C8H18Cl2N6O4Pt (P-1): calculated and measured properties

Volume: calculated: r²SCAN+rVV10 9.16 Å³/atom | lab: 9.93 Å³/atom (293 K, diffraction)